Q: What does MS2 give for orthopyroxene manganese metagermanate (remark: in its own antiferromagnetic order)?
A: The magnetic moment per atom is 0.00 μB/atom.

Q: What does vdW-DF3-opt2 give for B2 RhGa in Pm-3m?
A: The cell length a is 3.018 angstrom.
Experiment gives it a = 3.006 Å (B2).

Task: estimate the r2SCAN0 result for γ-copper monoiodide.
Answer: frequency of the highest optical mode at Γ with LO–TO splitting 145 cm-1 and zone-centre longitudinal optic mode frequency 145 cm-1
In the lab, it shows a zone-centre LO phonon of 147 cm⁻¹ (zinc blende, 190 K, Raman).

Q: What does PBE+D3 give for KBH4 in P42/nmc?
A: The enthalpy of formation is -0.43 eV per atom.
Experimentally, KBH4 (crystalline, Fm-3m) has a formation enthalpy of -228.8 kJ/mol (powder, 298.15 K).